Calculated properties

| Formula | Space group | System | experiment | Functional | Remark | Result |
|---|---|---|---|---|---|---|
| Mg3SSeTe | Imm2, no. 44 | - | - | DFT-PBE | - | compression modulus 44 GPa |
| tetragonal strontium hafnate | - | - | - | DFT-PBEsol | doubtful | lowest zone-center optical phonon frequency (negative if imaginary) -72.61 cm-1 |
| NiAg intermetallic | R-3m, no. 166 | - | - | DFT-PBE | doubtful | DOS near E_F (about ±0.2 eV) 1.044 states/eV per atom; spin polarisation near the Fermi level -44.34 % |
| Zn2SSe | R-3m | on the lattice of Sn2SSe | - | DFT-PBE | - | average Fermi velocity 2.984 10⁵ m/s |
| Ti2WAl9 intermetallic | P4/mmm, no. 123 | uniaxial strain ε = -1.6% along [001] | - | EAM (force field) | - | mean atomic volume 17 Å³/atom |
| fcc silver | - | - | C44 = 46 GPa (cubic, single crystal, 298 K) | DFT-PBE | - | c44 41.44 GPa |
| GaSe | - | sheet, +2% biaxial strain in its plane | - | HSE06@PBE | - | electron affinity (EA) 3.7 eV |
| rhombohedral antimony triselenide | R-3m, no. 166 | - | Sb2Se3 (Pnma): volume = 27.09 Å³/atom (diffraction) | PBE+D3(BJ) | - | mean atomic volume 26 Å³/atom |
| tantalum niobium oxide TaNbO5 | Pm, no. 6 | uniaxial strain ε = -1% along [001] | - | MACE-MPA-0 (machine-learned potential) | doubtful | E(ε) − E(0) 0.724 meV/atom; longitudinal stress in uniaxial tension (+) or compression (−) -1.453 GPa |
| NaFeO2 | R-3m | -0.8% uniaxial strain along [0001] | - | CHGNet 0.3.0 (machine-learned potential) | - | E(ε) − E(0) 0.254 meV/atom; longitudinal stress in uniaxial tension (+) or compression (−) -0.915 GPa |
| copper iodide | - | freestanding sheet, in-plane uniaxial ε = +3%, ⊥ shortest lattice translation | - | PBEsol+D3(BJ) | - | ionization potential (IP) 4.6 eV |
| Cd4SSe2Te | Pmm2 | +2% uniaxial strain along [010] | - | revPBE | - | calculated band gap 0.6 eV |
| ordered Ge0.875Si0.125 | Pmm2, no. 25 | (100) biaxial strain, ε = -3% | - | PET-MAD-S 1.6 (machine-learned potential) | without LO-TO splitting | highest optical phonon frequency at Γ 404 cm-1 |
| ordered SiAs0.5P0.5 | - | freestanding sheet, biaxial strain ε_∥ = +2% | - | HSE06@PBE | doubtful | electron affinity (EA) 3.7 eV |
| lanthanum yttrium oxide La3YO6 | Cm, no. 8 | - | - | BLYP+D3(BJ)-ATM | doubtful | m_e* 1.63 m_0 |
| calcite-type iron borate | - | - | - | MACE-MPA-0 (machine-learned potential) | not the ground state | lowest zone-center optical phonon frequency (negative if imaginary) 189.4 cm-1 |
| ordered GaAl0.5In0.5O3 | R3, no. 146 | pressure: 4 GPa | - | DFT-PBEsol | - | m_e* 0.26 m_0 |
| magnesium copper oxide MgCu4O5 | I-4m2, no. 119 | - | - | PET-OMat-S (machine-learned potential) | - | mean atomic volume 12 Å³/atom |
| L12 TaIr3 | Pm-3m | - | volume = 14.70 Å³/atom (diffraction) | DFT (LDA) | - | mean atomic volume 14 Å³/atom |
| BaCu intermetallic | P6_3/mmc, no. 194 | - | a = 4.499, c = 16.25 Å | DFT-PBE | - | lattice constant a 4.494 Å; lattice constant c 16.65 Å; mass per unit volume 4.581 g/cm³; average distance from each atom to its closest neighbor 2.965 Å; shortest center-to-vertex distance in the Ba coordination polyhedron 3.335 Å; longest Ba bond length in the first coordination shell 3.335 Å |
| lithium manganese fluoride Li2MnF4 | Cmmm, no. 65 | (001) biaxial strain, ε = +2% | - | DFT-PBEsol | - | mean atomic volume 11 Å³/atom |
| sodium lanthanum hafnium oxide NaLaHf2O6 | P4/mmm, no. 123 | at the lattice parameters of NaLaTi2O6 | - | TPSS | - | m_e* 0.51 m_0 |
| cadmium germanium nitride | P-6m2, no. 187 | - | - | rev-vdW-DF2 | - | E_f 1.0 eV per atom |
| ordered AlP0.8As0.2 | I-4, no. 82 | - | - | GFN1-xTB (tight binding) | - | mean atomic volume 21 Å³/atom |
| ZnSnO2 | P4mm | - | - | PBE+D3(BJ) | doubtful: the cell is unstable against strain in DFT | c11 90.59 GPa; c12 82.81 GPa; c13 9.36 GPa; c33 21.56 GPa; c44 -6.06 GPa |
| corundum-type gallium(III) oxide | - | (0001) biaxial strain, ε = -1.5% | unstrained Ga2O3 (C2/m): volume = 10.44 Å³/atom (273 K, diffraction) | GFN1-xTB (tight binding) | - | mean atomic volume 10 Å³/atom |
| GaNbS2Se2 | - | sheet | - | DFT-PBE | doubtful | ionization potential (IP) 5.5 eV |
| RuCo3Cu2 | Pmmm | - | - | WC | - | magnetic moment per atom 0.9 μ_B/atom |
| potassium tantalum niobium oxide K3Ta2NbO9 | P4/mmm, no. 123 | (110) biaxial strain, ε = -1% | - | DFT-PBEsol | - | calculated band gap 1.6 eV |
| indium monosulfide | P6_3/mmc, no. 194 | starting prototype: wurtzite | - | r2SCAN+D3(BJ) | - | DOS near E_F (about ±0.2 eV) 0.465 states/eV per atom; average Fermi velocity 5.869 10⁵ m/s |
| ordered Nb0.5Ta0.5N | P-6m2, no. 187 | (0001) biaxial strain, ε = -1.5% | - | DFT-PBE | - | lattice strain perpendicular to the (0001) planes 0.822 % |
| magnesium orthosilicate | P-3m1, no. 164 | initial space group C2/m | Mg2SiO4 (forsterite, Pnma): optical gap = 7.5 eV (single crystal, onset of absorption, possibly excitonic, band gap may be higher, optical transmission) | PBE+D4 | - | calculated band gap 4.4 eV |